beta-GeS2 by optB88-vdW → average volume per atom 26 A^3/atom; vs lab value: volume 25.78 Å³/atom (diffraction)
rocksalt LaS by r2SCAN+rVV10 → frequency of the q = 0 transverse optical mode 264 cm^-1